Simulation summary

When ThCdNAs [R-3m] (+1.5% uniaxial strain along [11-20], other dimensions held) is calculated with r2SCAN meta-GGA, the elastic strain energy is 2.318 meV per atom and the uniaxial stress (+ tensile, − compressive) is 2.326 GPa.
We ran DFT-LDA on RbBeSb (rubidium beryllium antimonide) [P-6m2] and found that its volume is 28 Å³ per atom.
We ran DFT (PBEsol) on MgAg2SnSe4 (magnesium silver tin selenide) [P-42m] (under uniaxial strain of +3% in the [001] direction, other dimensions fixed) (remark: without LO-TO splitting) and found that its top zone-centre optical mode is 273 1/cm.
We ran HSEsol on Zr4CN [Cmmm] (+1% biaxial strain in the (010) plane) and found that its computed VBM–CBM gap is 0.0 eV.
We ran HSE06 hybrid DFT on NaSnAs (sodium tin arsenide) [R3m] and found that its computed minimum direct energy gap is 1.090 eV. In the lab, NaSnAs (P63mc) shows a smallest direct gap of 0.76 eV (powder, diffuse reflectance).
We ran HSE06 hybrid DFT on In3Al2As2Bi3 [Imm2] and found that its computed VBM–CBM gap is 0.0 eV.
When CsYW2O8 (cesium yttrium tungsten oxide) [P-3m1] is calculated with DFT (PBEsol), the lowest ω_opt(Γ) (< 0 if imaginary) is 34.69 1/cm, the average high-frequency dielectric constant is 2.823, the static refractive index n(0) averaged over directions is 1.680 and the birefringence (n_e − n_o) is -0.046.
When Au2CdGeS3Se [Cm] is calculated with SevenNet-0 (machine-learned potential), the Voigt–Reuss–Hill shear modulus is 6.82 GPa, the polycrystalline Young's modulus (Hill) is 18.42 GPa, the ν_H is 0.350, the polycrystalline longitudinal sound velocity is 2.167 km s⁻¹, the transverse sound velocity v_t of the polycrystalline aggregate is 1.042 km s⁻¹ and the Debye temperature from elastic constants is 119.4 K.